First-principles data

- GeSe2, sheet: PW91 work function 5.67 eV
- IrVSi2 (No. 26), (001) biaxial strain, ε = -3%: TPSS density of states within about 0.2 eV of the Fermi level 0.518 states/eV per atom
- WNbSSe3 (No. 156), (0001) biaxial strain, ε = +0.5%: PBE+D3(BJ) volume 20.0 Å³ per atom
- Sn2AuPt (No. 164): DFT (PBE) (remark: without LO-TO splitting) highest zone-center phonon 165 cm⁻¹
- WTiHfN3 (No. 156): DFT (PBE) (remark: doubtful: it includes the strain energy of another functional's geometry) formation energy -1.06 eV per atom
- Li2SbNbO6 (No. 83): DFT (PBE) calculated band gap 1.40 eV
- Al2AsSb (No. 156): DFT (LDA) calculated band gap 0.31 eV
- AlGaIn2S6 (No. 8): PBE0@PBE calculated smallest direct gap 3.257 eV
- K2SeBr6 (Fm-3m), +1% uniaxial strain along [110]: PBE0 calculated band gap 3.10 eV
- PbBaTeSe (No. 160), +0.5% uniaxial strain parallel to [0001]: DFT (PBE) lattice constant a 4.691 Å, lattice constant c 23.07 Å, density 6.246 g/cm³, mean distance to the nearest neighbour 3.253 Å, shortest distance from Pb to its first shell of neighbours 3.241 Å, longest distance from Pb to its first shell of neighbours 3.270 Å
- emplectite (BiCuS2), (001) biaxial strain, ε = +2.4%: RPBE volume 24.5 Å³ per atom; vs lab value: unstrained BiCuS2 (Pnma): volume 21.85 Å³/atom (diffraction)
- Hf3Ge3N8 (R-3m): PET-OMAD-S (machine-learned potential) volume 11.6 Å³ per atom
- VTaSi4 (No. 3), (001) biaxial strain, ε = +2%: PET-MAD-S 1.6 (machine-learned potential) energy relative to the unstrained cell 13.90 meV/atom, mean in-plane stress, positive in tension 7.952 GPa
- Cu5Ca (No. 191), (11-20) biaxial strain, ε = +1%: PET-OMat-S (machine-learned potential) energy relative to the unstrained cell 1.369 meV/atom, mean in-plane stress, positive in tension 1.442 GPa
- ZnSnN2 (R3m): PBE0 (remark: doubtful: the run may have ended in a false, metastable or unconverged electronic or spin state) calculated band gap 0.00 eV
- MoB2 (No. 194): PET-OMAD-S (machine-learned potential) (remark: without LO-TO splitting) highest zone-center phonon 751 cm⁻¹